Calculated properties

When ordered Sn$_{0.5}$Ge$_{3.5}$C in I$\bar{4}$m2, No. 119 ((100) biaxial strain, ε = +1%) is calculated with PBEsol, the atomic volume is 19.2 Å³ per atom.
When La1 Li1 Te2 in R$\bar{3}$m, No. 166 is calculated with r2SCAN, the atomic volume is 32.1 Å³ per atom.
We ran BLYP on InTaO4 in Cmmm and found that its atomic volume is 13.2 Å³ per atom. Experiment gives InTaO4 (P2/c) a volume of 11.98 Å³/atom (diffraction).
We ran PBEsol on Mg2 Ni1 Si1 in P6$_3$/mmc, No. 194 and found that its atomic volume is 15.5 Å³ per atom.
When C4 Si1 Ta1 Ti2 in P3m1, No. 156 (uniaxial [0001] strain of -2.4%) is calculated with OFR2, the atomic volume is 12.6 Å³ per atom.
When Ca$_2$SnO$_4$ (dicalcium stannate) in Pbam, No. 55 (under 12 GPa) is calculated with LDA, the atomic volume is 11.7 Å³ per atom. In experiments on Ca2SnO4 (Pbam) at ambient pressure, the volume is 13.02 Å³/atom (diffraction).
When F6 Pd1 Ru1 in R$\bar{3}$, No. 148 ((0001) biaxial strain, ε = +0.5%) is calculated with r2SCAN, the atomic volume is 13.0 Å³ per atom.
When S2 Se4 Zr3 in R3, No. 146 is calculated with rVV10, the atomic volume is 25.1 Å³ per atom.
We ran PBEsol on Ag2NiAl3 in P4/mmm and found that its atomic volume is 14.5 Å³ per atom.
We ran TM on Ba1 Cu2 O2 in I4$_1$/amd, No. 141 (under 6 GPa) and found that its atomic volume is 15.1 Å³ per atom. When Ba1 Cu2 O2 (I41/amd) at ambient pressure is measured, the volume is 16.48 Å³/atom (diffraction).
When Cd3 Se7 Zn4 in R3m, No. 160 ((0001) biaxial strain, ε = +2%) is calculated with HSE06, the atomic volume is 26.3 Å³ per atom.
We ran r2SCAN on Mn2 W1 in C2/m, No. 12 (remark: doubtful) and found that its atomic volume is 13.4 Å³ per atom.
When Au1 Ca1 Li1 in Imm2, No. 44 is calculated with PET-OMAD-S (machine-learned potential), the atomic volume is 21.2 Å³ per atom.
When GeSi2 in I-4m2 (-1% biaxial strain in the (001) plane) is calculated with LDA, the atomic volume is 20.4 Å³ per atom.
We ran SevenNet-l3i5 (machine-learned potential) on Ag1 Cl5 Na4 in R$\bar{3}$m, No. 166 and found that its atomic volume is 22.9 Å³ per atom.
We ran LDA on C1 K1 in P$\bar{6}$2m, No. 189 and found that its atomic volume is 21.4 Å³ per atom. In experiments on C1 K1 (C2/m), the volume is 32.07 Å³/atom (diffraction).